GaPd2 (#62) by DFT-LDA => lattice constant a 5.424 Å, lattice constant b 4.001 Å, lattice constant c 7.694 Å [experiment: a = 5.493, b = 4.064, c = 7.814 Å (diffraction, on the paper's own axes)]
monoclinic KClO3 (P21/m) by rVV10 => lattice constant a 4.616 Å, lattice constant b 5.575 Å, lattice constant c 6.874 Å, cell angle β 107.96 degrees [experiment: a = 4.657, b = 5.591, c = 7.099 Å (single crystal, single-crystal X-ray diffraction, on the paper's own axes)]
tetragonal InAgS2 by vdW-DF2 => lattice constant a 6.129 Å, lattice constant c 11.724 Å [experiment: a = 5.828, c = 11.19 Å (chalcopyrite, 298 K, low-temperature form)]
AlTa4C3 MAX phase by B3LYP => lattice constant a 3.153 Å, lattice constant c 24.219 Å [experiment: a = 3.087, c = 23.7 Å (β (413 MAX phase))]
ilmenite-type TiMnO3 by vdW-DF3-opt2 => lattice constant a 5.101 Å, lattice constant c 14.157 Å [experiment: a = 5.137 Å (ilmenite, 298 K)]
jacobsite (Fe2MnO4) by r2SCAN0 => lattice constant a 8.482 Å [experiment: a = 8.507 Å (partially inverse spinel)]
Ag3PO4 (P-43n) by revPBE+D3 => lattice constant a 6.038 Å [experiment: a = 6.01 Å (H2_1, diffraction)]
marcasite-type OsSb2 by HSE06 hybrid DFT => lattice constant a 5.936 Å, lattice constant b 6.691 Å, lattice constant c 3.210 Å [experiment: a = 5.938, b = 6.696, c = 3.204 Å (298 K, diffraction, on the paper's own axes)]
phenakite-type MoLi2O4 by r2SCAN+D3 => lattice constant a 14.219 Å, lattice constant c 9.490 Å [experiment: a = 14.24 Å]
Dy4GaSbS9 (Aea2) by BEEF-vdW => lattice constant a 13.605 Å, lattice constant b 13.966 Å, lattice constant c 14.190 Å [experiment: a = 13.476, b = 13.81, c = 14.011 Å (293 K, diffraction, on the paper's own axes)]
Ba2BiFeS5 (Pnma) by r2SCAN meta-GGA => lattice constant a 12.205 Å, lattice constant b 8.913 Å, lattice constant c 8.989 Å [experiment: a = 12.121, b = 8.913, c = 8.837 Å (293 K, diffraction, on the paper's own axes)]
hexagonal La2O2S by LAK => lattice constant a 4.097 Å, lattice constant c 7.035 Å [experiment: a = 4.04, c = 6.89 Å (Ce2O2S type)]
orthorhombic PdSe2 by MS2 => lattice constant a 5.716 Å, lattice constant b 5.859 Å, lattice constant c 8.201 Å [experiment: a = 5.72, b = 5.8, c = 7.67 Å (diffraction, on the paper's own axes)]
orthorhombic I by HSE06+D3 => lattice constant a 7.130 Å, lattice constant b 4.528 Å, lattice constant c 9.640 Å [experiment: a = 7.258, b = 4.783, c = 9.824 Å (293 K, selected crystallographic value, on the paper's own axes)]
perovskite ScPrO3 by DFT (PBE) => lattice constant a 5.842 Å, lattice constant b 8.105 Å, lattice constant c 5.639 Å [experiment: a = 5.78, b = 8.025, c = 5.608 Å (298 K, diffraction, on the paper's own axes)]
wolframite-type MoMnO4 by r2SCAN+rVV10 => lattice constant a 4.715 Å, lattice constant b 5.691 Å, lattice constant c 4.932 Å, cell angle β 90.54 degrees
FeB-type LaSi (#62) by revTPSS => lattice constant a 8.395 Å, lattice constant b 3.986 Å, lattice constant c 6.019 Å [experiment: a = 8.392, b = 3.999, c = 6.062 Å (X-ray diffraction, on the paper's own axes)]
LiInS2 (Pna21) by r2SCANh => lattice constant a 6.924 Å, lattice constant b 8.088 Å, lattice constant c 6.516 Å [experiment: a = 6.887, b = 8.05, c = 6.474 Å (diffraction, on the paper's own axes)]
HoCoO3 (Pnma) by B3LYP => lattice constant a 5.446 Å, lattice constant b 7.390 Å, lattice constant c 5.160 Å [experiment: a = 5.416, b = 7.375, c = 5.144 Å (diffraction, on the paper's own axes)]
L12 Pt3Cr by optB86b-vdW => lattice constant a 3.891 Å [experiment: a = 3.873 Å (diffraction)]
Al5Co2 (#194) by revTPSS => lattice constant a 7.600 Å, lattice constant c 7.522 Å [experiment: a = 7.672, c = 7.605 Å]
L12 Al3U by r2SCAN meta-GGA => lattice constant a 4.282 Å [experiment: a = 4.265 Å (AuCu3 type, 298 K, vapor-phase reaction product)]
rock-salt CaTe (#225) by DFT (PBE) => lattice constant a 6.397 Å [experiment: a = 6.35 Å (NaCl type, 298 K)]
antifluorite Na2S by SCAN => lattice constant a 6.466 Å [experiment: a = 6.526 Å (antifluorite)]